Calculated properties

LaBrClF [R3m] by r2SCAN+rVV10 -> atomic volume 25.3 A^3/atom
Cs₄As₃ [Cmcm] by r2SCAN+rVV10 -> atomic volume 39.9 A^3/atom
Ca2Pd3AuSi4 [P-4m2] by DFT (r2SCAN) -> atomic volume 17.7 A^3/atom
Sr₅LaTe₆ [C2/m] by r2SCAN+rVV10 -> atomic volume 36.2 A^3/atom
EuAcCl₄ [C2/c] by r2SCAN+rVV10 -> atomic volume 28.4 A^3/atom
SrSe [R3m] by r2SCAN+rVV10 -> atomic volume 30.6 A^3/atom [experimental value: SrSe (Fm-3m): volume 30.23 Å³/atom (diffraction)]
Ti5Ru4Ag [P4/mmm] by DFT (r2SCAN) -> atomic volume 15.0 A^3/atom
Y₃Mg₃ZnAl₂ [P6̄2m] by DFT (r2SCAN) -> atomic volume 23.3 A^3/atom
MnCuAu₁₄ [Amm2] by DFT (r2SCAN) -> atomic volume 17.1 A^3/atom
YPt₅Al₂ [I4/mmm] by DFT (r2SCAN) -> atomic volume 15.8 A^3/atom
C₇H₁₀S₂ [Fdd2] by r2SCAN+rVV10 -> atomic volume 9.4 A^3/atom
NaVS₂ [R3m] by DFT (r2SCAN) -> atomic volume 18.2 A^3/atom [experimental value: volume 16.98 Å³/atom (diffraction)]
K₂Cd₂TeO₆ [C2/m] by DFT (r2SCAN) -> atomic volume 15.7 A^3/atom
LaNiF₅ [C2/c] by r2SCAN+U -> atomic volume 16.0 A^3/atom
GeP₇ [P2₁/c] by DFT (r2SCAN) -> atomic volume 21.7 A^3/atom
C₄H₁₂I₅N [C2/c] by r2SCAN+rVV10 -> atomic volume 16.5 A^3/atom [experimental value: volume 17.30 Å³/atom (296 K, diffraction)]